Calculated properties

Ca4Y2WO8F4 (P-1) (start: r²SCAN) was studied in G₀W₀@r2SCAN, where its least direct gap by G0W0 from r2SCAN equals 5.79 eV and its excess of the least direct gap over the band gap by G0W0 from r2SCAN equals 0.04 eV. Within G₀W₀@r2SCAN, CaAlSnN3 (No. 26) (start: r²SCAN) is found to have a least direct gap by G0W0 from r2SCAN of 2.96 eV and an excess of the least direct gap over the band gap by G0W0 from r2SCAN of 0.00 eV. calcite-type zinc carbonate was studied in G₀W₀@r2SCAN, where its least direct gap by G0W0 from r2SCAN equals 7.90 eV and its excess of the least direct gap over the band gap by G0W0 from r2SCAN equals 0.97 eV. In experiments on SrTiO3 (Pm-3m), the smallest direct gap is 3.75 eV (perovskite, ellipsometry). cubic STO (No. 221) (start: r²SCAN) was studied in G₀W₀@r2SCAN, where its least direct gap by G0W0 from r2SCAN equals 4.02 eV and its excess of the least direct gap over the band gap by G0W0 from r2SCAN equals 0.39 eV. Within G₀W₀@r2SCAN, La3AlO6 (No. 36) is found to have a least direct gap by G0W0 from r2SCAN of 7.00 eV and an excess of the least direct gap over the band gap by G0W0 from r2SCAN of 0.15 eV. Rb3Rh2I9 (No. 194) (start: r²SCAN) was studied in G₀W₀@r2SCAN, where its least direct gap by G0W0 from r2SCAN equals 2.42 eV and its excess of the least direct gap over the band gap by G0W0 from r2SCAN equals 0.03 eV. Within G₀W₀@r2SCAN, chalcopyrite-type BeSiP2 (start: r²SCAN) is found to have a least direct gap by G0W0 from r2SCAN of 2.22 eV and an excess of the least direct gap over the band gap by G0W0 from r2SCAN of 0.00 eV. BiTa3O9 (No. 62) (start: r²SCAN) was studied in G₀W₀@r2SCAN, where its least direct gap by G0W0 from r2SCAN equals 4.42 eV and its excess of the least direct gap over the band gap by G0W0 from r2SCAN equals 0.00 eV. In experiments on BP (F-43m), the smallest direct gap is 4.25 eV (film, photo- and electroreflectance). Within G₀W₀@r2SCAN, boron phosphide (BP) (No. 186) (start: r²SCAN) is found to have a least direct gap by G0W0 from r2SCAN of 4.14 eV and an excess of the least direct gap over the band gap by G0W0 from r2SCAN of 1.92 eV. As measured, GaSe (P-6m2) has a smallest direct gap of 2.13 eV (ε, single crystal, 4.2 K, magneto-optical absorption). epsilon-gallium(II) selenide (start: r²SCAN) was studied in G₀W₀@r2SCAN, where its least direct gap by G0W0 from r2SCAN equals 2.18 eV and its excess of the least direct gap over the band gap by G0W0 from r2SCAN equals 0.00 eV. CsAlW2O8 (P-3m1) (start: r²SCAN) was studied in G₀W₀@r2SCAN, where its least direct gap by G0W0 from r2SCAN equals 7.52 eV and its excess of the least direct gap over the band gap by G0W0 from r2SCAN equals 0.00 eV. antiperovskite Sr3GeO (No. 62) (start: r²SCAN) was studied in G₀W₀@r2SCAN, where its least direct gap by G0W0 from r2SCAN equals 1.05 eV and its excess of the least direct gap over the band gap by G0W0 from r2SCAN equals 0.00 eV.